{"compound": "V4Mo3", "space_group": "R-3m", "method": "RPA@r2SCAN", "formation enthalpy [eV per atom]": -0.11}
{"compound": "Cu2ZnSnS2Se2", "space_group": "Fmm2", "method": "CAM-B3LYP", "volume per atom [Å³ per atom]": 22.0}
{"compound": "Li2TlAsS4", "space_group": "I-42m", "system": "+1% biaxial strain in the (100) plane", "method": "r²SCAN", "electron band mass [m_0]": 0.92}
{"compound": "CaLaGdCu6", "space_group": "P-6m2", "method": "r²SCAN", "volume per atom [Å³ per atom]": 19.5}
{"compound": "AlGa2N3", "space_group": "Cmc21", "system": "-4.5% [001] uniaxial strain", "method": "GGA-PBEsol", "volume per atom [Å³ per atom]": 10.8}
{"compound": "Ca3MnN3", "space_group": "Cmcm", "method": "GGA-PBEsol", "remark": "not the ground state", "net magnetization [μB/atom]": 0.28}
{"compound": "Ag5Si", "space_group": "Amm2", "method": "r²SCAN", "longest Si–neighbour distance in the first coordination sphere [angstrom]": 2.874}
{"compound": "Sr2Fe2CP2", "space_group": "C2/m", "method": "PET-OMat-S (machine-learned potential)", "lowest zone-center optical phonon frequency (negative if imaginary) [cm^-1]": 108.8}
{"compound": "Na5NpO6", "space_group": "C2/m", "system": "+1.5% biaxial strain parallel to (100)", "experimental value": "unstrained Na5NpO6 (C2/m): volume 13.07 Å³/atom (298 K, diffraction)", "method": "PET-OMat-S+D3(BJ) (machine-learned potential)", "volume per atom [Å³ per atom]": 13.0}
{"compound": "TaW4", "space_group": "I4/m", "method": "r²SCAN", "formation enthalpy [eV per atom]": -0.08}
{"compound": "CuAlSSe", "space_group": "I212121", "system": "+3% biaxial strain parallel to (010)", "method": "GGA-PBEsol", "remark": "doubtful: it relaxed to a cell whose proportions differ from the given one's by over 8%", "computed energy gap [eV]": 1.16}
{"compound": "ordered Ba0.5Sr0.5In2O4", "space_group": "P-31m", "method": "SG4", "computed minimum direct band gap [eV]": 1.200}
{"compound": "Y4SnTe4", "space_group": "C2/m", "system": "+1.5% biaxial strain parallel to (100)", "method": "r²SCAN", "longest Y–neighbour distance in the first coordination sphere [angstrom]": 3.173, "(100) out-of-plane strain [%]": -1.034}
{"compound": "BiAsS3", "space_group": "R3m", "method": "HISS+SOC", "computed energy gap [eV]": 1.30}
{"compound": "Sr2RuAlO6", "space_group": "Fm-3m", "system": "-1% biaxial strain parallel to (001)", "method": "r²SCAN", "remark": "not the ground state", "maximum local spin moment [μ_B]": 1.959, "E(ε) − E(0) [meV/atom]": 2.792, "mean in-plane stress (negative in compression) [GPa]": -3.697}
{"compound": "Ir2NiCuAl2", "space_group": "P4mm", "system": "-3.6% [110] uniaxial strain", "method": "r²SCAN", "volume per atom [Å³ per atom]": 12.5}